Compound  Symmetry  Case  experiment  Theory  Remark  Calculated smallest direct gap [eV]
ordered K0.5Li0.5NbO3  R3  -  -  PBE+D2  -  4.040
Ga2Al3NP4  Cm  under biaxial strain of -1% in the (100) plane  -  PBEsol  -  1.055
ordered InGa0.5Al0.5S3  R3  under 2 GPa pressure  -  GW (G₀W₀@PBE)  -  1.763
wurtzite ZnS  P63mc  +1.5% uniaxial strain along [0001]  unstrained ZnS (2H, P63mc): band gap 3.91 eV (2 K, gap at Gamma)  PBEsol  -  2.057
ordered Hf0.25Zr0.75O2  I-42m  -  -  PBEsol  -  4.110
W3MoTe8  P-6m2  +1.5% biaxial strain in the (0001) plane  -  r2SCAN+rVV10  -  0.849
BaPbZr2O6  Pmm2  +1.5% uniaxial deformation along [001]  -  HSE06@PBE  -  5.022
ordered Sn0.2Si0.8C  P3m1  under biaxial strain of +1.5% in the (11-20) plane, other dimensions fixed  -  B3LYP  -  3.705
CsAu3O2  P-3m1  -  -  HSE06  -  3.169
B1 PbTe  -  -  smallest direct gap 0.32 eV (rocksalt, 300 K, direct)  GW (G₀W₀@PBE)  -  0.956
Cd2SSe  P-4m2  -3.6% biaxial strain in the (001) plane  -  HSE06@PBE  -  1.455
ordered In0.5Sc0.5N  P-4m2  -  -  LDA  -  1.978
Si2CO6  C2  -  -  GW (G₀W₀@PBE)  -  9.584
BN  P-6m2  +3% uniaxial deformation along [11-20]  BN (hexagonal (layered), P63/mmc): smallest direct gap 6.42 eV (film, 300 K, photocurrent excitation spectroscopy)  GLLB-SC  -  7.305
GaBNP  P-6m2  under biaxial strain of +1.2% in the (0001) plane  -  HSE06@PBE  -  0.866
Be3ZnO3Se  Pm  +1.5% uniaxial deformation along [100]  -  HSE06@PBE  -  1.202
ZnTe  F-43m  -  band gap 2.39 eV (2 K)  HSE06@PBE  -  1.901
TaBiV2O10  Pm  -  -  LDA+U  doubtful: the gap is so narrow that the bands may be crossed or inverted  0.876
ordered In0.5Al0.5N  P3m1  -  In0.5Al0.5N (alloy, wurtzite, P63mc): optical gap 2.56 eV (film, sputtered on sapphire, degenerate n-type 10^20-10^21 cm-3, Burstein-Moss shifted)  GW (G₀W₀@PBE)  -  1.899
PbSnO3  P4mm  -  PbSnO3 (Fd-3m): band gap 2.8 eV (powder, UV-vis diffuse reflectance)  r2SCAN  -  2.964
YAlN2  P4/mmm  fixed ScAlN2 cell  -  GW (G₀W₀@PBE)  -  0.775
Ge3Si5  Cmm2  -0.8% uniaxial strain along [010]  -  GW (G₀W₀@PBEsol)  -  0.702
CdGe2Br6  P-3m1  -  -  rVV10  -  2.097
LiCl  P63mc  -1.6% biaxial strain in the (0001) plane  unstrained LiCl (NaCl structure, Fm-3m): band gap 9.4 eV  GW (G₀W₀@LDA)  -  8.974